DFT results

When Hf2MnCo3 in P63/mmc is calculated with TM (remark: not the ground state), the density of states within about 0.4 eV of the Fermi energy is 1.045 states/eV per atom and the spin polarization near the Fermi level is -16.03 %.
We ran GGA-PBEsol on Zr2TiGe in Cmcm and found that its lowest zone-center optical phonon frequency (negative if imaginary) is 44.28 cm⁻¹.
When Cr3Pt in Pm-3m is calculated with r²SCAN, the calculated band-gap energy is 0.00 eV.
We ran HSEsol on Lu4AuCu2Ga in R-3m (at the lattice parameters of Sc4AuCu2Ga) and found that its calculated band-gap energy is 0.00 eV.
We ran r²SCAN on Hf3InP in Cmcm (+2.4% uniaxial strain along [010]) and found that its atomic volume is 20.9 Å^3/atom.
We ran HSE on ordered GaAs0.2Sb0.8 in I-4 and found that its calculated minimum direct band gap is 0.862 eV. As measured, GaAs0.2Sb0.8 (alloy, F-43m) has a band gap of 0.68 eV (polycrystal, 300 K, optical).
We ran GGA-PBEsol on BaAuAlH6 in F-43m and found that its atomic volume is 12.5 Å^3/atom.
When Cr2AuSe4 in Fd-3m (parallel spin alignment) is calculated with LDA, the net magnetic moment μ is 0.75 μB/atom.
We ran SevenNet-l3i5 (machine-learned potential) on BaSr4La4 in I4/mmm (remark: without LO-TO splitting) and found that its top zone-centre optical mode is 85 cm⁻¹.
When V4WC4O in R-3m is calculated with r²SCAN+rVV10, the formation energy is -0.74 eV/atom.
We ran WC on CrB-type manganese monoboride (biaxial ε∥ = +1.6%, (010) plane) and found that its density of states within about 0.2 eV of the Fermi energy is 0.611 states/eV per atom, its Fermi velocity averaged over the Fermi surface is 2.598 10⁵ m/s, its spin polarization near the Fermi level is 15.15 % and its largest local magnetic moment (spin contribution) is 1.701 μB.
When PbBi2S4 in R-3m (-3% biaxial strain in the (0001) plane, other dimensions held) is calculated with r²SCAN+rVV10, the ⟨dNN⟩ is 2.789 Å, the shortest bond length from S to its first coordination sphere is 2.700 Å and the longest S bond length in the first coordination shell is 2.945 Å.
When TiTaAl6 in C2/m is calculated with PET-OMat-S (machine-learned potential), the formation energy is -0.36 eV/atom.
We ran CHGNet 0.3.0 (machine-learned potential) on zirconium dodecaboride in Fm-3m (biaxial ε∥ = -1.2%, (111) plane) (remark: without LO-TO splitting) and found that its top zone-centre optical mode is 983 cm⁻¹. In experiments on unstrained ZrB12 (Fm-3m), the highest zone-centre phonon is 1090 cm⁻¹ (single crystal, polarised Raman scattering).
We ran HSE on RhCu4Al5 in C2/m and found that its atomic volume is 14.1 Å^3/atom.
When Cu2Ni2Al5Si3 in Fmm2 is calculated with PET-OMat-S (machine-learned potential), the bulk modulus B is 113 GPa.